At the r2SCAN+D3(BJ) level, substitutional Fe on the Si site (Fe_Si) in CdI2-type SiS2 (space group P-3m1) (1 in 9) (remark: doubtful: the run may have ended in a false, metastable or unconverged electronic or spin state) shows a theoretical widest gap near the Fermi level of 0.591 eV and a theoretical gap between filled and empty levels of 0.000 eV.
According to HSE, substitutional Ru on the Ta site (Ru_Ta) in β-TaLi3O4 (space group C2/c) (1 in 4) has a theoretical widest gap near the Fermi level of 3.149 eV, a theoretical gap between filled and empty levels of 3.149 eV and a net spin moment of the cell of 3 μB. In experiments on undoped TaLi3O4 (C2/c), the smallest direct gap is 4.85 eV (diffuse reflectance).
According to r²SCAN, substitutional Te on the Se site (Te_Se) (next to 2 Ba, 1 Ca and 3 Sr) in ordered Ba0.25Sr0.5Ca0.25Se (space group P2/m) (1 in 16) has a theoretical widest gap near the Fermi level of 2.421 eV and a theoretical gap between filled and empty levels of 2.421 eV.
According to r2SCAN+D3(BJ)-ATM, a neutral Se-on-Sn antisite defect (Se_Sn) (next to 4 S and 2 Se) in Sn3VS6Se2 (space group Cm) (24-atom cell) has a theoretical widest gap near the Fermi level of 0.360 eV and a theoretical gap between filled and empty levels of 0.360 eV.
At the HSE level, substitutional Hg on the Ag site (Hg_Ag) in rhombohedral silver fulminate (AgNCO) (1 in 6) shows a theoretical widest gap near the Fermi level of 2.969 eV and a theoretical gap between filled and empty levels of 0.000 eV.
At the M06 level, Al2InBP4 (space group Pm) shows a theoretical widest gap near the Fermi level of 1.946 eV and a theoretical gap between filled and empty levels of 1.946 eV.
According to N12-SX, a neutral missing Te atom (v_Te) (site 5 of 5) in ordered W0.25Mo0.75Se0.75Te1.25 (space group P1) (24-atom cell) has a theoretical widest gap near the Fermi level of 0.536 eV and a theoretical gap between filled and empty levels of 0.536 eV.
At the HSE level, substitutional Te on the Se site (Te_Se) in ordered Mg0.25Zn0.75Se (space group P-43m) (1 in 16) shows a theoretical widest gap near the Fermi level of 2.530 eV and a theoretical gap between filled and empty levels of 2.530 eV.
According to HSE, In substituting for Cd (site 1 of 3) in Cd5S3Se2 (space group C2) (1 in 15) has a theoretical widest gap near the Fermi level of 1.627 eV and a theoretical gap between filled and empty levels of 0.000 eV.
At the vdW-DF-C09 level, substitutional F on the O site (F_O) (site 1 of 4) in ScLiAs2O7 (space group C2) (1 in 21) shows a theoretical widest gap near the Fermi level of 2.567 eV and a theoretical gap between filled and empty levels of 0.000 eV.
At the GW (G0W0@r2SCAN) level, substitutional Co on the Cr site (Co_Cr) in magnesium manganese chromium selenide (MgMnCr4Se8) (space group I-4m2) (1 in 8) shows a theoretical widest gap near the Fermi level of 1.438 eV and a theoretical gap between filled and empty levels of 1.438 eV.
At the DSH level, rubidium sodium platinum fluoride (RbNaPtF6) (space group P312) shows a theoretical widest gap near the Fermi level of 9.378 eV and a theoretical gap between filled and empty levels of 9.378 eV.
According to r2SCAN+rVV10, substitutional O on the F site (O_F) (3-fold site) in orthorhombic MnKF3 (space group Pnma) (4.17% O) (remark: not the ground state) has a theoretical widest gap near the Fermi level of 1.610 eV and a theoretical gap between filled and empty levels of 0.100 eV.
According to HSE, a neutral Zn interstitial in MgZn3S2Se2 (space group R3m) (32-atom cell) has a theoretical widest gap near the Fermi level of 1.074 eV and a theoretical gap between filled and empty levels of 0.594 eV.
At the MS2 level, Ga3AlAs4 (space group Pmm2) shows a theoretical widest gap near the Fermi level of 1.285 eV and a theoretical gap between filled and empty levels of 1.285 eV. Measurements on Ga0.75Al0.25As (alloy, F-43m) find a band gap of 1.81 eV (film, 300 K, direct, reflectivity).
According to ωB97X, a neutral Ge-on-Hg antisite defect (Ge_Hg) in HgGeF6 (space group R-3) (32-atom cell) has a theoretical widest gap near the Fermi level of 8.822 eV and a theoretical gap between filled and empty levels of 8.822 eV.
According to r2SCAN0, a neutral missing Se atom (v_Se) (site 5 of 7) in ordered In0.125Ga0.875Te0.125Se0.875 (space group P1) (32-atom cell) has a theoretical widest gap near the Fermi level of 1.400 eV and a theoretical gap between filled and empty levels of 1.400 eV.
At the HSE12 level, a neutral As-on-P antisite in CdSiAsP (space group I212121) (32-atom cell) shows a theoretical widest gap near the Fermi level of 2.046 eV and a theoretical gap between filled and empty levels of 2.046 eV.
According to HISS, Si (space group P2221) has a theoretical widest gap near the Fermi level of 1.668 eV and a theoretical gap between filled and empty levels of 1.668 eV. Experimentally, Si (diamond structure, Fd-3m) has a band gap of 1.12 eV.
According to DD-r2SCANH, beta-Y2Si2O7 has a theoretical widest gap near the Fermi level of 8.354 eV and a theoretical gap between filled and empty levels of 8.354 eV.
According to HSE, a neutral Zn interstitial in CdZnSSe (space group Pm) (32-atom cell) (remark: doubtful) has a theoretical widest gap near the Fermi level of 0.575 eV. In experiments on Cd0.5Zn0.5S0.5Se0.5 (wurtzite, P63mc), the band gap is 2.45 eV (film, 300 K, optical transmission).
At the r²SCAN level, Ni3Sb4O6F6 (space group I-43m) (remark: not the ground state) shows a theoretical widest gap near the Fermi level of 2.267 eV and a theoretical gap between filled and empty levels of 2.267 eV.
According to vdW-DF2, francium cadmium telluride (Fr2CdTe2) (space group Ibam) has a theoretical widest gap near the Fermi level of 1.351 eV and a theoretical gap between filled and empty levels of 1.351 eV.
According to r²SCAN, substitutional K on the Ba site (K_Ba) in barium nickel oxide (Ba3NiO4) (space group R-3c) (1 in 12) has a theoretical widest gap near the Fermi level of 0.829 eV and a theoretical gap between filled and empty levels of 0.000 eV.
According to HSE, a neutral As-on-P antisite defect (As_P) (site 2 of 2) in ordered InP0.5As0.5 (space group Cc) (32-atom cell) has a theoretical widest gap near the Fermi level of 0.803 eV and a theoretical gap between filled and empty levels of 0.803 eV.
According to WC, substitutional Pb on the In site (Pb_In) (site 2 of 2) in thallium indium iodide (TlIn4I5) (space group C2/m) (1 in 12) has a theoretical widest gap near the Fermi level of 0.851 eV and a theoretical gap between filled and empty levels of 0.000 eV.
According to DD-r2SCANH, Ca3N2 (space group C2/m) has a theoretical widest gap near the Fermi level of 2.919 eV and a theoretical gap between filled and empty levels of 2.919 eV. Experiment gives Ca3N2 (α, anti-bixbyite, Ia-3) a band gap of 1.55 eV.
According to HSE06+D3, Pb substituting for Ga in GaSBr (space group Pmn21) (1 in 8) has a theoretical widest gap near the Fermi level of 2.093 eV, a theoretical gap between filled and empty levels of 0.870 eV, a net spin moment of the cell of 1 μB and a largest spin moment on one atom of 0.294 μB.
At the HSE level, a neutral missing Ce atom (v_Ce) in barium cerium nitride (BaCeN2) (space group P63/mmc) (32-atom cell) shows a theoretical widest gap near the Fermi level of 0.470 eV, a theoretical gap between filled and empty levels of 0.000 eV, a net spin moment of the cell of 4 μB and a largest spin moment on one atom of 0.429 μB.
According to HISS, Cr substituting for Ge (site 2 of 2) in Ge3N4 (space group P31c) (1 in 12) has a theoretical widest gap near the Fermi level of 3.553 eV, a theoretical gap between filled and empty levels of 3.553 eV, a net spin moment of the cell of 2 μB and a largest spin moment on one atom of 1.701 μB.
According to sX-LDA, cesium barium tin telluride (Cs2BaSn2Te4) (space group C2/m) has a theoretical widest gap near the Fermi level of 0.867 eV and a theoretical gap between filled and empty levels of 0.867 eV.
According to HISS, Ge substituting for Cu in chalcopyrite CuAlS2 (space group I-42d) (1 in 10) has a theoretical widest gap near the Fermi level of 1.835 eV, a theoretical gap between filled and empty levels of 0.762 eV, a net spin moment of the cell of 1 μB and a largest spin moment on one atom of 0.317 μB. As measured, undoped CuAlS2 (chalcopyrite, I-42d) has a band gap of 3.49 eV.